{"compound": "wurtzite AlN with 33.3% In on the cation sublattice", "system": "(0001) film at -2% biaxial strain, one quasi-random Al32In16N48 cell", "method": "HSE06 on r2SCAN+rVV10 geometries", "remark": "this method missed its lab check", "computed band gap (counting any defect levels) [eV]": 3.25}
{"compound": "perovskite SrTiO3 with 1 Ba for Sr in 4 formula units", "system": "(110) film at +2% biaxial strain, space group Pm", "method": "DD-PBE0 on r2SCAN+rVV10 geometries", "remark": "not checked against measurements; for one orientation of the dopants", "computed band gap [eV]": 3.66}
{"compound": "P21/c monoclinic phase of Hf₀.₅Zr₀.₅O₂ with Y dopants on 12.5% of cation sites and Ta co-dopants on 12.5%", "system": "stress-free, one quasi-random Hf12Zr12Y4Ta4O64 cell", "method": "hybrid DFT (HSE06)", "remark": "not checked against measurements", "computed band gap (counting any defect levels) [eV]": 5.04}
{"compound": "t-phase ZrO₂ (space group P42/nmc) with 12.5 cation% Sc and 12.5 cation% Nb", "system": "stress-free, one quasi-random Zr24Sc4Nb4O64 cell", "method": "DFT-PBEsol", "remark": "not checked against measurements", "computed band gap (counting any defect levels) [eV]": 3.35}
{"compound": "perovskite terbium scandate", "method": "HSE06 on r2SCAN+rVV10 geometries", "remark": "4f levels left out", "computed band gap [eV]": 6.36, "experiment": "TbScO3 (Pnma): band gap 5.61 eV (film, ellipsometry)"}
{"compound": "2D GeSe (monolayer, SnS prototype)", "system": "at +4% strain along the armchair axis with the other axis held, relaxed from a polar start", "method": "HSE06 on r2SCAN+rVV10 geometries", "remark": "not checked against measurements", "computed band gap [eV]": 2.21}
{"compound": "polar o-Hf₀.₅Zr₀.₅O₂ with 6.25% of the cations replaced by Y and 1.56% of the O sites left vacant as compensation", "system": "(001) film at -2% biaxial strain, one quasi-random Hf15Zr15Y2O63 cell", "method": "DFT-PBEsol", "remark": "not checked against measurements", "computed band gap (counting any defect levels) [eV]": 3.39}
{"compound": "polar o-HfO₂ with 3.12% of the cations replaced by Be and 1.56% of the O sites left vacant as compensation", "system": "(001) film at 0% biaxial strain, one quasi-random Hf31BeO63 cell", "method": "DFT (LDA)", "remark": "not checked against measurements", "computed band gap (counting any defect levels) [eV]": 3.74}